Simulation summary

Q: What does r2SCAN+rVV10 give for SrCuPH (No. 129)?
A: The width of the clear window above the lowest plasmon is 0.27 eV, the width of the hyperbolic range of photon energy is 0.53 eV, the chroma C* is 4, the lightness L* is 53, the redness a* is -4 and the yellowness b* is 2.

Task: estimate the HSE06 result for SiO2 (I-42d).
Answer: calculated band gap 7.72 eV
In the lab, SiO2 (amorphous, fused silica) shows a band gap of 8.7 eV.

Task: estimate the Boltzmann equation in r2SCAN+U result for CuCrO2 (No. 194) (temperature: 300) (remark: without scattering by spins).
Answer: mean lattice thermal conductivity in r2SCAN+U at 300 K 67.5 W/(m K), lattice thermal conductivity in its worst direction at 300 K by the Boltzmann equation in r2SCAN+U 62.06 W/(m K) and ratio of the best direction's lattice thermal conductivity to the worst's at 300 K by the Boltzmann equation in r2SCAN+U 1.26
As measured, CuCrO2 (R-3m) has a thermal conductivity of 5.5 W/(m K) (polycrystal, 300 K).

Task: estimate the r2SCAN result for WTc4Si3(100) (No. 140).
Answer: work function 4.48 eV